Li3Pd (Fm-3m): calculated and measured properties

Volume
- calculated, r2SCAN: 14.47 Å³/atom
- calculated, PBE: 14.72 Å³/atom
- lab: 14.80 Å³/atom (diffraction)